Simulation summary

- Fr₂Te₃ (space group Cmc2₁, no. 36): r2SCAN meta-GGA calculated energy band gap 0.79 eV
- ThOSe (space group P4/nmm, no. 129): HSE06 hybrid DFT calculated energy band gap 1.51 eV; vs expt.: band gap 1.65 eV (single crystal, single-crystal optical absorption)
- wurtzite InN, neutral N vacancy (V_N), cell size N_atoms = 36: DFT-LDA calculated largest energy gap near the Fermi level 0.779 eV, calculated HOMO-LUMO gap 0.000 eV; vs expt.: undoped InN (wurtzite, P63mc): band gap 0.7 eV (298 K, approximate)
- Ba₃NF₃(010) surface (space group P2₁/m, no. 11), slab thickness = 4.0 Å: DFT (PBEsol) surface energy per unit area 0.40 J m⁻²
- HfCoAl5 (space group P4/mmm), neutral Hf-on-Al antisite (12-fold site), 28-atom cell: HSE06 hybrid DFT DOS within ~0.4 eV of EF 0.290 states/eV per atom
- LiBeSb (space group Cmc2₁, no. 36): r2SCAN meta-GGA lattice constant a 4.162 Å, length of lattice vector b 7.211 Å, unit cell dimension c 6.769 Å
- RuIr₂Cu₂Al₄ (space group C2, no. 5), Ru-site Fe (Fe_Ru), sublattice concentration 1/4: r2SCAN meta-GGA energy of substitution -0.57 eV
- SrMg2Zn2In2 (space group R-3m), neutral Zn vacancy, 49-atom cell: DFT-LDA DOS within ~0.4 eV of EF 0.343 states/eV per atom
- MgMoRh2 (space group P4/mmm), Cd substituting for Mg, 1 in 8: HSE06 hybrid DFT DOS within ~0.4 eV of EF 0.522 states/eV per atom
- MgCd₅S₂Se₄ (space group R3, no. 146), Cd-site In (In_Cd) (next to 1 S and 3 Se), sublattice concentration 1/10: DFT-LDA (remark: doubtful: the moment doesn't fit the electron count, so bands are partly filled on this k-mesh) total spin magnetic moment of the cell 0.670 Bohr magnetons, largest atomic spin magnetic moment 0.121 Bohr magnetons
- LiCaBi(010) surface (space group Pnma, no. 62), slab thickness = 11.7 Å: HSE06 hybrid DFT calculated energy band gap 0.87 eV
- hexagonal GaN: HSE06 hybrid DFT calculated largest energy gap near the Fermi level 3.213 eV, calculated HOMO-LUMO gap 3.213 eV; vs expt.: band gap 3.39 eV (wurtzite, 298 K)
- HfTa2NbC4 (space group R3m), (11-20) surface, 7.9 Å film: r2SCAN meta-GGA DOS within ~0.2 eV of EF 0.313 states/eV per atom
- CrPd₂O₆ (space group C2/m, no. 12), two-dimensional crystal, 3-layer: rVV10 calculated energy band gap 0.00 eV
- Hf₂Zr₂TiN₅ (space group I4mm, no. 107): PET-OMat-S (machine-learned potential) c44 107.1 GPa, Voigt-Reuss-Hill Poisson ratio ν_VRH 0.268, speed of sound (longitudinal, polycrystalline) 6.709 km s⁻¹, shear sound speed (polycrystalline) 3.777 km s⁻¹, θD from elastic constants 554.0 K
- MnPt₂Ni₉, (0001)-oriented film, film thickness ~12 Å, {111}-oriented with respect to the parent cubic axes, Pd in place of the outermost Ni: r2SCAN meta-GGA magnetic moment per atom 0.86 μ_B/atom